K2TlTaSe4 (space group I-42m) (-3.6% biaxial strain in the (001) plane, other dimensions held) was studied in ωB97X, where its calculated E_g^dir equals 7.309 eV.
BSi2As (space group #122) (+1.5% (001) biaxial strain) was studied in SOGGA, where its strain energy equals 4.523 meV/atom and its mean in-plane normal stress in the tension-positive convention equals 3.026 GPa.
Within SevenNet-0 (machine-learned potential), Pb6CdSe7 (space group I4/mmm) is found to have a lowest zone-center optical phonon frequency (negative if imaginary) of -44.87 cm⁻¹.
Within HSE12s, SnCuHf2 (space group #123) is found to have a Θ_D (elastic) of 252.8 K.
ScPd5Sb (space group P4/mmm) (on the lattice of ScPd5As) was studied in mBEEF, where its density of states within about 0.2 eV of the Fermi energy equals 0.159 states/eV per atom.
La2AuAg3 (space group Pmm2) (at 3 GPa) was studied in r2SCAN, where its length of lattice vector a equals 3.578 Å, its lattice constant b equals 4.759 Å, its c-axis lattice parameter equals 8.253 Å, its density equals 9.432 g/cm3, its mean NN distance equals 2.905 Å and its shortest La nearest-neighbour distance equals 3.230 Å.
Within mBEEF, AuPd2V (space group #123) is found to have a density of states within about 0.2 eV of the Fermi energy of 0.826 states/eV per atom and a Fermi-surface average of v_F of 4.393 10⁵ m/s.
CuK5O2Te (space group #123) was studied in r2SCAN, where its ΔH_f equals -1.2 eV per atom.
Mn3VGe2C2 (space group #156) was studied in r2SCAN, where its volume equals 11 Å³/atom.
CuRh2Zr (space group #123) was studied in HSE06, where its ΔH_f equals -0.8 eV per atom.
InNaSe2 (space group #164) (-3% (0001) biaxial strain) was studied in HSE06, where its calculated E_g^dir equals 2.154 eV.
Mo2ZrHfSi2 (space group #107) was studied in r2SCAN, where its density of states within about 0.2 eV of the Fermi energy equals 0.484 states/eV per atom.
Sn3Ca2 (space group #71) was studied in MACE-MPA-0 (machine-learned potential), where its volume equals 30 Å³/atom.
chalcopyrite InCuSe2 (under 2 GPa) was studied in r2SCAN (remark: without LO-TO splitting), where its top zone-centre optical mode equals 222 cm⁻¹. Experiment gives InCuSe2 (I-42d) at ambient pressure a highest zone-centre phonon of 212 cm⁻¹ (unpolarised far-infrared reflectivity).
Nb2TaMg3N6 (space group #12) was studied in r2SCAN, where its density equals 6.957 g/cm3, its mean NN distance equals 2.162 Å, its length of lattice vector a equals 5.287 Å, its lattice constant b equals 9.155 Å, its c-axis lattice parameter equals 5.458 Å and its β angle of the conventional unit cell equals 108.8 deg.
Al5P3AsSb (space group #160) was studied in PET-MAD-S 1.6 (machine-learned potential), where its bulk elastic modulus equals 70 GPa.